DFT results

| Crystal | Space group | Case | Theory | Remark | Result | experimental value |
|---|---|---|---|---|---|---|
| BaSr2AlO4F | I4/mcm | -2.4% biaxial strain in the (110) plane | GGA-PBEsol | - | hole effective mass (harmonic mean over directions) 1.735 m_0; strain energy per atom 11.22 meV atom⁻¹; direction-averaged in-plane stress σ_ip (positive for tension) -5.342 GPa | - |
| MgTaAg6 | P4/mmm, No. 123 | - | BLYP | - | DOS within ~0.2 eV of E_F 0.769 states/eV per atom | - |
| O1-nickel(IV) oxide | P-3m1, No. 164 | under uniaxial strain of +3% in the [0001] direction | optB86b-vdW | doubtful: it relaxed to a cell whose proportions differ from the given one's by over 8% | conduction-band effective mass 0.81 m_0 | - |
| RhPtAl2 | Fm-3m, No. 225 | at the lattice parameters of RhNiAl2 | GGA-PBEsol | - | DOS within ~0.2 eV of E_F 0.610 states/eV per atom; average Fermi velocity 4.927 10⁵ m/s; elastic constant C11 264.8 GPa; elastic constant C12 325.8 GPa; elastic constant C44 147.6 GPa | - |
| Ta4CrMn3 | P4/mmm, No. 123 | - | GGA-PBEsol | - | volumetric mass density 13.96 g cm⁻³; average nearest-neighbor distance ⟨d_NN⟩ 2.625 Å; cell parameter a 3.033 Å; lattice constant c 12.16 Å; average distance from the Ta site to its 8 nearest neighbors 2.629 Å | - |
| Zr2Pt2S3Se5 | Pm, No. 6 | - | r²SCAN+rVV10 | - | volumetric mass density 6.556 g cm⁻³; average nearest-neighbor distance ⟨d_NN⟩ 2.533 Å; cell parameter a 6.387 Å; b lattice parameter 3.689 Å; lattice constant c 11.44 Å; conventional unit cell angle β 90.04 degrees | - |
| InGeTe3 | R-3 | -3% biaxial strain in the (0001) plane | HSE06+D3 | - | cell parameter a 6.905 Å; lattice constant c 22.28 Å; volumetric mass density 6.177 g cm⁻³; average nearest-neighbor distance ⟨d_NN⟩ 2.602 Å; shortest Te–neighbor distance in the first coordination shell 2.546 Å; longest Te–X distance (X = first-shell neighbor) 2.546 Å | unstrained InGeTe3 (R-3): a = 7.086, c = 21.206 Å (single crystal, 293 K, single-crystal X-ray diffraction) |
| cupric molybdate-III | - | ε_biax = +1% in the (001) plane | AM05 | - | net magnetization 0.00 μB/atom | - |
| Sc3N | R-3c, No. 167 | ε_biax = -1.5% in the (10-10) plane | TPSS | - | DOS within ~0.2 eV of E_F 1.290 states/eV per atom | - |
| PtNi2Ge4 | R-3m | +2.4% biaxial strain in the (0001) plane | GGA-PBEsol | - | DOS within ~0.2 eV of E_F 0.350 states/eV per atom; strain energy per atom 13.75 meV atom⁻¹; direction-averaged in-plane stress σ_ip (positive for tension) 5.946 GPa | - |
| PtN2O2 | R-3m, No. 166 | under uniaxial strain of +2.4% in the [1-100] direction | rev-vdW-DF2 | - | theoretical smallest direct gap 1.953 eV | - |
| PbZnSe2 | I-42d, No. 122 | - | optB86b-vdW | - | formation energy -0.47 eV atom⁻¹ | - |